formula  space group  case  method  remark  highest phonon wavenumber at q = 0 (without LO–TO splitting) [cm⁻¹]  observed
cubic strontium zirconium oxide  -  -  PET-OMAD-S (machine-learned potential)  without LO-TO splitting  556  -
sylvite (muriate of potash)  -  -  PBE  without LO-TO splitting  127  highest zone-centre phonon 145.4 cm⁻¹
wurtzite boron nitride  -  [11-20] axis strained uniaxially by -0.8%  PBE  without LO-TO splitting  1115  unstrained BN (hexagonal, P63/mmc): highest zone-centre phonon 1370 cm⁻¹ (Lorentz oscillator parameters from literature infrared data)
ScCu2InO4 (scandium copper indium oxide)  C2/m  -  PBEsol  without LO-TO splitting  676  -